Calculated properties

vdW-DF2 run on Mg₂PdSn₂ (space group I4₁/amd, #141), (001) facet, slab thickness = 19.6 Å finished: calculated band gap = 0.00 eV
HSE06 run on BaPd₂Ge (space group R3̄m, #166), (112̄0) facet, slab thickness = 8.7 Å finished: calculated band gap = 0.00 eV
r2SCAN run on palladium monoselenide (space group P4₂/m, #84) finished: calculated band gap = 0.00 eV; vs observed: band gap = 0.2 eV (B34, polycrystal, thermal gap, n-type)
r²SCANh run on ordered InTe₀.₂₅Se₀.₅S₀.₂₅ (space group P2/m, #10) finished: calculated band gap = 1.39 eV
HSE06 run on NaGeSb (space group P6₃mc, #186), (101̄0) facet, slab thickness = 3.5 Å finished: calculated band gap = 1.00 eV
HSE06 run on Y₂S₂Se (space group Immm, #71) finished: calculated band gap = 2.79 eV
HSE06 run on LaRhP (space group P6₃/mmc, #194), (112̄0) facet, slab thickness = 8.2 Å finished: calculated band gap = 0.00 eV; vs observed: bulk LaRhP (phase not stated): band gap = 0 eV (a metal, no gap)
HSE06 run on Co₄PtNi (space group P6/mmm, #191) finished: calculated band gap = 0.00 eV
PBEsol+SOC run on Fe7InCN (space group F-43m) finished: calculated band gap = 0.00 eV
GW (G0W0 from r²SCAN) run on magnesium ditantalate (space group C2/m, #12) finished: calculated band gap = 6.68 eV; vs observed: MgTa2O6 (P42/mnm): band gap = 4.28 eV (absorption edge in optical transmission)
HSE06 run on Ba4C4BrCl (space group C2) finished: calculated band gap = 0.00 eV
HSE06 run on Mg₄Ag₅Bi (space group P4/mmm, #123) finished: calculated band gap = 0.00 eV
HSE06 run on ordered Mg₀.₅Cd₀.₅Te (space group C2/m, #12), (010) facet, slab thickness = 8.4 Å finished: calculated band gap = 0.87 eV
SCAN+rVV10 run on Ir₄Cu (space group I4/m, #87), (101) facet, slab thickness = 12.8 Å finished: calculated band gap = 0.00 eV
HISS+SOC run on NiAs-type magnesium selenide (space group P6₃/mmc, #194) finished: calculated band gap = 3.70 eV; vs observed: MgSe (zinc blende, F-43m): band gap = 4.05 eV (300 K)
PBEsol run on FeRu₃Ga₂ (space group Amm2, #38) (remark: doubtful: it relaxed to a cell whose proportions differ from the given one's by over 8%) finished: calculated band gap = 0.00 eV
rSCAN run on CoPtSi (space group P4/nmm) finished: calculated band gap = 0.00 eV
PBEsol run on TiCoGe (space group P6₃mc, #186), (101̄0) facet, slab thickness = 13.7 Å finished: calculated band gap = 0.00 eV
HSE12+SOC run on MgScHfFe (space group P4mm), (110) surface, 6.5 Å film finished: calculated band gap = 0.00 eV
HSE03 run on La₄PdNi (space group P4/mcc, #124), (101) facet, slab thickness = 9.5 Å finished: calculated band gap = 0.00 eV
r²SCAN+rVV10 run on Zr₅Fe₄Co (space group P4/mmm, #123), (110) facet, slab thickness = 4.4 Å finished: calculated band gap = 0.00 eV
HSE06 run on VIr₅ (space group Cmmm, #65), (100) facet, slab thickness = 5.7 Å finished: calculated band gap = 0.00 eV
HSE06 run on Ca2CdSb2 (space group Cmc21) finished: calculated band gap = 0.92 eV
GW (G0W0 from PBEsol) run on SrLaAsS (space group R3m, #160), (112̄0) facet, slab thickness = 4.3 Å finished: calculated band gap = 3.02 eV